With r²SCAN, we obtain for Li4Ti3O8 in No. 3 a formation enthalpy of -2.94 eV per atom.

With r²SCAN, we obtain for KFeIO6 in No. 149 a formation enthalpy of -1.02 eV per atom.

With r²SCAN, we obtain for Ti2H3 in No. 224 a formation enthalpy of -0.49 eV per atom. Measurements on TiH1.5 (alloy, Fm-3m) find a formation enthalpy of -0.4079 eV/atom (reaction calorimetry with H2 gas at 323 K).

Calculations on Zr2Ti3Si4 in No. 14 with r²SCAN yield a formation enthalpy of -0.96 eV per atom.

Calculations on BiSb3Te6 in No. 160 with r2SCAN+D4 yield a formation enthalpy of -0.16 eV per atom.

Calculations on CuCd2GaTe4 in No. 121 with r²SCAN yield a formation enthalpy of -0.43 eV per atom.

Calculations on Na2MoO3(SeO3) in P213 with r2SCAN+U yield a formation enthalpy of -1.75 eV per atom.

With r2SCAN+rVV10, we obtain for RbZn4As3 in No. 194 a formation enthalpy of -0.36 eV per atom.